Simulation summary

When CoNi2Cu3Sn2 (Pm) (+3% uniaxial strain along [100]) is calculated with MACE-MPA-0 (machine-learned potential), the V/N is 13.6 Å³/atom.
When Hf2ZrS3Se3 (P3m1) (+1.5% isotropic strain within the (0001) plane) is calculated with PET-MAD-S 1.6+D3(BJ) (machine-learned potential), the V/N is 24.3 Å³/atom.
In the lab, ZnS (15-layer polytype, R3m) at ambient pressure shows a volume of 19.85 Å³/atom (diffraction). When 15R-ZnS (R3m) (at 9 GPa) is calculated with Stillinger-Weber (force field), the V/N is 18.5 Å³/atom.
When TiAl (P4/nmm) is calculated with optB86b-vdW, the V/N is 16.3 Å³/atom.
We ran SevenNet-0 (machine-learned potential) on Mg3Zn5O8 (P3m1) (+1% uniaxial strain along [1-100]) and found that its V/N is 12.4 Å³/atom.
We ran PET-MAD-S 1.6 (machine-learned potential) on YGaO3 (I4/mcm) (under 9 GPa) and found that its V/N is 10.5 Å³/atom.
When unstrained MnCoP (Pnma) is measured, the volume is 11.64 Å³/atom (diffraction). We ran PBE on MnCoP (P-62m) (+2.4% isotropic strain within the (0001) plane) and found that its V/N is 11.6 Å³/atom.
When YLuTa2O8 (C2) (-2.4% isotropic strain within the (001) plane) is calculated with PBE, the V/N is 12.1 Å³/atom.
When Re2Pb (I4/mmm) is calculated with PBE, the V/N is 19.3 Å³/atom.
When NaLaTi2O6 (I-42m) (-1.2% biaxial strain in the (001) plane) is calculated with SevenNet-0 (machine-learned potential), the V/N is 11.6 Å³/atom.
When ordered SnS0.25Se0.75 (Pm) (+1% uniaxial deformation along [001]) is calculated with rev-vdW-DF2, the V/N is 26.9 Å³/atom.
We ran PBE+D3(BJ) on AgCuBr2 (P-4m2) and found that its V/N is 23.5 Å³/atom.
As measured, Rh (Fm-3m) has a volume of 13.75 Å³/atom (diffraction). We ran MS2 on hcp Rh (P63/mmc) and found that its V/N is 13.7 Å³/atom.
When In2GaPSb2 (I-4m2) (-2% uniaxial deformation along [001]) is calculated with revTPSS, the V/N is 29.6 Å³/atom.
We ran PBE on KNaSbNbO6 (F-43m) (-1.5% isotropic strain within the (110) plane) and found that its V/N is 12.5 Å³/atom.
Experiment gives NaMnO2 (C2/m) a volume of 10.70 Å³/atom (diffraction). We ran PBEsol on NaMnO2 (P-1) and found that its V/N is 10.7 Å³/atom.
We ran PBEsol on Ca2NbSnO6 (I4/m) (under 5 GPa) and found that its V/N is 12.2 Å³/atom.
When InGa5As5Sb (P3m1) is calculated with MACE-MPA-0 (machine-learned potential), the V/N is 25.8 Å³/atom.
We ran PBE on Ta3Ga2 (P4/mbm) (-1% biaxial strain in the (110) plane) and found that its V/N is 16.5 Å³/atom.
When ordered Ta1.5Nb0.5O5 (Pm) (-1.2% isotropic strain within the (001) plane) is calculated with PET-OMAD-S (machine-learned potential), the V/N is 13.6 Å³/atom.
When Mg2ZnSTe2 (P3m1) is calculated with PBE, the V/N is 29.2 Å³/atom.
We ran PBEsol on Li2CSe3 (P63/mcm) and found that its V/N is 18.1 Å³/atom.
When Sc2MnO4 (P4/ncc) is calculated with PBE+U, the V/N is 11.7 Å³/atom.
When ordered MoS0.25Se1.75 (Cm) (-0.8% uniaxial deformation along [010]) is calculated with PET-OMat-S+D3(BJ) (machine-learned potential), the V/N is 19.4 Å³/atom.
We ran PBE on B4SbP3 (P-43m) (+1% isotropic strain within the (110) plane) and found that its V/N is 13.5 Å³/atom.
We ran PBEsol on ordered Ge0.5Si0.5O2 (P21) (+0.5% uniaxial deformation along [100]) and found that its V/N is 15.7 Å³/atom.
Experiment gives AgAlO2 (P63/mmc) a volume of 11.09 Å³/atom (diffraction). When AgAlO2 (P3m1) is calculated with r2SCAN, the V/N is 12.4 Å³/atom.
We ran PBE on Ba2ZrPbO6 (P4/mmm) and found that its V/N is 15.7 Å³/atom.
We ran r2SCAN on TaWAl10 (P312) (-2.4% uniaxial deformation along [11-20]) and found that its V/N is 15.3 Å³/atom.
In experiments on TiAg (P4/mmm), the volume is 17.17 Å³/atom (diffraction). We ran EAM (force field) on B11 TiAg (P4/nmm) and found that its V/N is 17.7 Å³/atom.
We ran PBE on Al3BN4 (Pm) and found that its V/N is 9.4 Å³/atom.
When TaNbP2 (Pc) (+1.5% biaxial strain in the (001) plane) is calculated with PBEsol, the V/N is 15.8 Å³/atom.